{"formula": "Sc2GeSe4", "sg": "P1", "case": "P1 site ordering, fraction of unlike pairs = 61%", "xc": "PET-OMat-S (machine-learned potential)", "shear modulus (VRH average) [GPa]": 25.53, "VRH Young's modulus [GPa]": 64.81, "max. Γ phonon freq. (computed cell) [cm-1]": 267.5, "total energy with respect to the C2/m-ordered phase [meV/atom]": 12.70, "Poisson's ratio (Voigt–Reuss–Hill average)": 0.269, "longitudinal sound speed in the polycrystalline material [km s⁻¹]": 4.191}
{"formula": "NbVN2", "sg": "Pmm2", "case": "+1% axial strain in the [010] direction", "xc": "DFT-PBEsol", "density of electronic states g(E) within roughly 0.2 eV on either side of the Fermi level [states/eV per atom]": 0.138, "E_strained − E_unstrained [meV/atom]": 1.542, "stress along the uniaxial loading direction (positive for tension) [GPa]": 5.340}
{"formula": "hexagonal-diamond Ge", "sg": "P63/mmc", "xc": "PET-MAD-S 1.6 (machine-learned potential)", "remark": "without LO-TO splitting", "top zone-centre optical mode [cm-1]": 290, "measured": "highest zone-centre phonon = 299 cm⁻¹ (4-layer polytype, powder, Raman)"}
{"formula": "NbMoSe4", "sg": "P-3m1", "case": "+1.5% axial strain along [11-20] at fixed cross-section", "xc": "r2SCAN+D3(BJ)", "density of electronic states g(E) within roughly 0.4 eV on either side of the Fermi level [states/eV per atom]": 0.383, "E_strained − E_unstrained [meV/atom]": 2.340, "stress along the uniaxial loading direction (positive for tension) [GPa]": 2.423}
{"formula": "LiAgIn2Sn2Se8", "sg": "Imm2", "xc": "DFT (LDA)", "remark": "doubtful: it includes the strain energy of another functional's geometry", "formation energy from the elements [eV atom⁻¹]": -0.47}
{"formula": "orthorhombic NiGe", "sg": "Pnma", "xc": "DFT (LDA)", "density of electronic states g(E) within roughly 0.2 eV on either side of the Fermi level [states/eV per atom]": 0.293}
{"formula": "Ca3Ag2In", "sg": "P4/mmm", "xc": "DFT-r2SCAN", "bulk elastic modulus [GPa]": 40}
{"formula": "HfTi2Cr2N5", "sg": "R3m", "xc": "r2SCAN+rVV10", "net spin moment [Bohr magnetons per atom]": 0.52}
{"formula": "Y2Zn17", "sg": "R-3m", "case": "(0001) biaxial strain, ε = -1.2%", "xc": "MACE-MPA-0 (machine-learned potential)", "E_strained − E_unstrained [meV/atom]": 2.521, "avg. in-plane stress (+ = tension) [GPa]": -2.172}
{"formula": "Pb4Ga4GeS12", "sg": "P-421c", "case": "(001) biaxial strain, ε = +3.6%", "xc": "r2SCAN+rVV10", "E_strained − E_unstrained [meV/atom]": 13.08, "avg. in-plane stress (+ = tension) [GPa]": 2.310}
{"formula": "CsTaBr6", "sg": "C2/m", "case": "constrained to the CsTaCl6 lattice", "xc": "DD-RSH-CAM", "calculated minimum vertical band gap [eV]": 3.833}
{"formula": "URh2Si2", "sg": "I4/mmm", "case": "+2.4% biaxial strain in the (110) plane", "xc": "DFT-PBEsol", "density of electronic states g(E) within roughly 0.4 eV on either side of the Fermi level [states/eV per atom]": 1.522, "maximum spin magnetic moment on a single atom [μ_B]": 1.760, "E_strained − E_unstrained [meV/atom]": 23.69, "avg. in-plane stress (+ = tension) [GPa]": 9.275, "measured": "unstrained URh2Si2 (ThCr2Si2 type, I4/mmm): ordered moment = 2 μB (for U)"}